Simulation summary

PbGeAs2 (space group I-42d), P = 2 GPa | PBE0 | theoretical smallest direct gap 0.851 eV
FeNaClBr3 (space group P1), constrained to the AgFeClBr3 lattice | r²SCAN | theoretical band gap 1.84 eV
HgPd6Pt (space group P4/mmm) | r²SCAN | density 13.73 g/cm³ | mean distance to the nearest neighbour 2.779 Å | lattice constant a 3.947 Å | lattice constant c 8.030 Å | mean distance from the Hg site to its 12 nearest neighbours 2.834 Å
Br (space group I4/mmm) | rVV10 | volume 29.3 Å³/atom; vs measured: Br (Cmce): volume 32.99 Å³/atom (170 K, diffraction)
Cu2Na2Rb2SbP (space group Pm) | GGA-PBEsol | volume 26.0 Å³/atom
SnHg4Se5 (space group R-3m) | MACE-MPA-0 (machine-learned potential) | energy of formation -0.15 eV/atom
B4AlP3As2 (space group Imm2) | PBE0 | theoretical band gap 2.01 eV
CuNbO3 (space group R-3) | GGA-PBEsol | theoretical band gap 1.17 eV; vs measured: CuNbO3 (C2/m): band gap 2.0 eV (approximate value)
Cd6SSe4Te (space group Cm), at 4.5 GPa | r²SCAN | density of states within about 0.4 eV of the Fermi level 0.143 states/eV per atom
Si5CSn4 (space group R3m), biaxially strained by +1% in the (11-20) plane, cell otherwise fixed | PET-OMAD-S (machine-learned potential) | energy relative to the unstrained cell 2.481 meV/atom | mean in-plane stress, positive in tension 1.654 GPa
AlB3As4 (space group R3m), +3% uniaxial deformation along [1-100], cell otherwise fixed | HSE06 | theoretical smallest direct gap 1.362 eV | energy relative to the unstrained cell 10.34 meV/atom | uniaxial stress, positive in tension 6.877 GPa
In2CN2O2 (space group P63/mmc) | MACE-MPA-0 (machine-learned potential) | elastic constant C11 140.4 GPa | elastic constant C12 143.5 GPa | elastic constant C13 114.4 GPa | elastic constant C33 204.6 GPa | elastic constant C44 16.56 GPa
Mn2Ta2CSi2 (space group I4/mmm) | HSE06 (remark: doubtful) | volume 13.8 Å³/atom
RhPbRbF6 (space group F-43m) | LDA | theoretical band gap 1.80 eV
SnInCu (space group F-43m) | MS-PBEl | energy of formation -0.05 eV/atom
cubic Hf3N4 (space group I-43d), [111] axis strained uniaxially by -2.4% | GGA-PBEsol | mean electron mass 0.36 m_e
Pd3P2O8 (space group P-1) | MACE-MPA-0 (machine-learned potential) | volume 14.7 Å³/atom
Cd5SeTe4 (space group I-4) | GGA-PBEsol | hole mass (harmonic mean over directions) 0.135 m_e
Zr2NiSi2 (space group Immm) | r²SCAN | density of states within about 0.2 eV of the Fermi level 0.647 states/eV per atom
SnCs2F2Br2Cl2 (space group Fmmm) | HSE06 | theoretical band gap 4.21 eV
Bi6Sn3Ce2La (space group C2/m), [010] axis strained uniaxially by +1% | GGA-PBEsol | volume 28.1 Å³/atom
W2Ni (space group I4/mcm) | mBEEF (remark: doubtful: it includes the strain energy of another functional's geometry) | energy of formation 0.12 eV/atom
SrCoSb (space group P63/mmc) | PBEsol+DMFT | largest lasting moment of a d shell in the paramagnet 1.335 μB | largest instantaneous moment of a d shell 1.641 μB | mass enhancement of the quasiparticles 6.912
Cu5Ge (space group R32) | MACE-MPA-0 (machine-learned potential) (remark: without LO-TO splitting) | top optical phonon 227 cm-1